Calculated properties

Within r²SCAN, ZrAg (P-3m1, trigonal) is found to have a crystal density of 8.158 g/cm3, an average nearest-neighbor distance ⟨d_NN⟩ of 2.969 angstrom, a lattice parameter a of 3.052 angstrom, a unit-cell edge length c of 10.04 angstrom and a mean Ag-site bond distance (CN = 12) of 3.011 angstrom.
Within r²SCAN, MgHgS2 (R-3m) is found to have a formation enthalpy of -0.88 eV atom⁻¹.
Sn2CdPbSe4 (C2/m, monoclinic) ((010) biaxial strain, ε_∥ = +3%, ε_⊥ = 0) was studied in HSE06, where its calculated smallest direct gap equals 1.233 eV, its E_strain equals 13.38 meV per atom and its average in-plane stress (σ_xx + σ_yy)/2 (tensile > 0) equals 2.237 GPa.
Ba4Tl3InBi4 (Cm) (on the lattice of Ba4Tl3InSb4) was studied in r²SCAN (remark: doubtful), where its static dielectric constant κ equals 17.9.
ScMo5 (Cmmm) was studied in PET-MAD-S 1.6 (machine-learned potential) (remark: without LO-TO splitting), where its highest-frequency Γ mode without LO–TO splitting equals 278 cm-1.
Within r²SCAN+SOC, W5Mo3 (Pmm2, orthorhombic) (in the unit cell of Nb3W5) is found to have a calculated electronic band gap of 0.00 eV.
SrCu2SiS3Se (P1) (+0.8% biaxial strain in the (001) plane) was studied in PET-OMat-S (machine-learned potential), where its E_strain equals 1.075 meV per atom and its average in-plane stress (σ_xx + σ_yy)/2 (tensile > 0) equals 0.917 GPa.
Within HSE06, VLiMgO4 (Cmcm, orthorhombic) is found to have a calculated electronic band gap of 5.06 eV. As measured, it has a band gap of 3.43 eV (powder, UV-Vis diffuse reflectance).